DFT results

monoclinic MoW3GeSi7 (space group Pm), neutral Si-site vacancy (site 6 of 7), 24-atom cell, from the pure elements / rev-vdW-DF2 (remark: doubtful: it includes the strain energy of another functional's geometry) / formation energy: 2.67 eV
YCI, Cl on the C site in a sheet, 25% Cl / optB86b-vdW / density of states within about 0.4 eV of the Fermi level: 0.274 states/eV per atom
monoclinic GaAl3P2As2 (space group Pm) / GFN1-xTB (tight binding) / energy of mixing from Al2PAs and Ga2PAs in the Pmc21 structure: -29.25 meV/atom
tetragonal GeSe2 (space group I-42d) / HSE06@PBE / calculated widest gap near the Fermi level: 2.449 eV / calculated gap between filled and empty levels: 2.449 eV; vs measured: GeSe2 (amorphous): optical gap = 2.2 eV (optical absorption)
Mg6Sb3As (space group Cm) / PET-MAD-S 1.6 (machine-learned potential) / volume: 24.9 Å³/atom
trigonal GaInS2 (space group P-3m1) / HSE06@PBE / calculated smallest direct gap: 1.709 eV
Y3TlSi (space group Pm-3m) / PBEsol / highest zone-centre vibration of the computed cell: 386.7 cm⁻¹
Ga4C (space group R-3m) / SevenNet-l3i5 (machine-learned potential) / bulk modulus: 49 GPa
HfTa2Si6 (space group C222), (001) surface, 6.6 Å film / LDA (remark: doubtful: it includes the strain energy of another functional's geometry) / surface energy: 2.65 J/m2
trigonal SnO2 (space group P3_221), (0001) surface, 10.4 Å film / PBE / electron affinity: 5.59 eV; vs measured: SnO2 (P42/mnm): electron affinity = 4.3 eV
trigonal Al3SbAs2 (space group P3m1), (11-20) surface, 8.3 Å film / PBE / electron affinity: 4.16 eV
monoclinic ZrHfO4 (space group P2_1/m), (010) surface, 7.1 Å film / PBE / ionization energy: 6.02 eV
rhombohedral NbTaNa2O6 (space group R-3), neutral Nb-site vacancy, 40-atom cell / PBE / mean outward shift of the defect site's first shell of neighbours: 0.024 Å / largest shift of a host atom: 0.413 Å
monoclinic In2Te2S (space group Cm) / PET-OMAD-S (machine-learned potential) / volume: 31.6 Å³/atom
rhombohedral YNaAsBr (space group R3m), (11-20) surface, 4.1 Å film / HSE06@PBE / calculated band gap: 2.22 eV
petedunnite (ZnCaSi2O6) (space group C2/c) / PBE+U / volume: 11.4 Å³/atom; vs measured: volume = 11.10 Å³/atom (298 K, diffraction)
monoclinic ZnMgO2 (space group Cm), neutral O-site vacancy (site 5 of 8), 32-atom cell, from the pure elements / r²SCAN+D3(BJ)-ATM (remark: doubtful: it includes the strain energy of another functional's geometry) / formation energy: 5.32 eV
orthorhombic In3PAsSb (space group Imm2), (100) surface, 10.9 Å film / revPBE+D3(BJ) / ionization energy: 4.45 eV
cubic Si7Ge (space group P-43m) / PET-MAD-S 1.6 (machine-learned potential) / shear modulus (Hill average): 54.11 GPa / Young's modulus (Hill average): 133.9 GPa / energy of mixing from Ge and Si in the Fd-3m structure: 0.623 meV/atom / Poisson's ratio (Hill average): 0.237 / Vickers hardness (empirical estimate): 8.171 GPa / longitudinal speed of sound in a polycrystal: 7.581 km/s
hexagonal In3Ag (space group P6_3/mmc), Ni on the Ag site, 1 in 6 / PBEsol / substitution energy: 0.23 eV
tetragonal CuBa2HgO4 (space group P4/mmm), Ag on the Hg site, 1 in 4 / r²SCAN / density of states within about 0.4 eV of the Fermi level: 0.110 states/eV per atom
Mn2GaAl (space group Pmmm), (110) surface, 10.9 Å film / PBE / largest spin moment on one atom: 2.939 μB
KYOS (space group Pmm2), neutral Y-on-K antisite, 32-atom cell / PBEsol (remark: doubtful) / calculated widest gap near the Fermi level: 0.844 eV / calculated gap between filled and empty levels: 0.000 eV
trigonal CuAg (space group P3m1), (11-20) surface, 8.2 Å film / r²SCAN (remark: doubtful: it includes the strain energy of another functional's geometry) / surface energy: 1.11 J/m2